Calculated properties

PbSnRu2O6 in No. 146, neutral vacant Ru site (site 2 of 2), periodic cell with 30 atoms by OFR2 => DOS within ~0.4 eV of EF 0.523 states/eV per atom, spin polarisation in the vicinity of the Fermi level -24.42 %, net μ_spin per cell 4.903 μB, largest on-site spin moment 0.917 μB
Ca2AgIn8 in No. 123, neutral vacant Ag site, periodic cell with 44 atoms by HSE06 => DOS within ~0.4 eV of EF 0.384 states/eV per atom
ordered Hf0.8Zr0.2S0.8Se1.2 in No. 8, 2D sheet, 1 ML by HISS => VBM depth below vacuum 6.72 eV
SmCoGe, (100) slab, roughly 11 angstroms thick by PBEsol+DMFT (remark: 4f levels left out) => computed bandgap 0.00 eV
beta-Nb2C, substitutional Ti on the Nb site, 1 out of 18 by LDA => DOS within ~0.4 eV of EF 0.550 states/eV per atom
hexagonal Ni3In, (0001) surface, 4.2 Å thick film by HSE06 => DOS within ~0.2 eV of EF 0.345 states/eV per atom, spin polarisation in the vicinity of the Fermi level -12.65 %, largest on-site spin moment 0.969 μB
In6P2As3Sb in No. 25, neutral vacant In site (site 4 of 4), periodic cell with 24 atoms by r²SCAN => computed occupied-unoccupied gap 0.000 eV
ordered CdS0.25Se0.75 in No. 6, neutral S self-interstitial, periodic cell with 32 atoms by r2SCAN+D3(BJ) => computed largest Eg near the Fermi energy 0.695 eV, computed occupied-unoccupied gap 0.695 eV
Heusler NbCo2Al in No. 225 by r²SCAN => DOS within ~0.4 eV of EF 0.247 states/eV per atom, spin polarisation in the vicinity of the Fermi level 90.62 %, largest on-site spin moment 1.179 μB; vs experiment: ordered moment 0.67 μB (for Co)
Sc8C3NS3 in No. 166, neutral C on the S site, periodic cell with 30 atoms by PBEsol (remark: doubtful: the average over energy may be far from the value at the Fermi level itself, and can even change the other way) => DOS within ~0.4 eV of EF 0.297 states/eV per atom
BaCuGa2 in No. 63, (001) surface, 3.5 Å thick film by EV93 => electron work function 3.22 eV
Zr4SiC2 in No. 63 by r2SCAN+SOC => DOS within ~0.4 eV of EF 0.455 states/eV per atom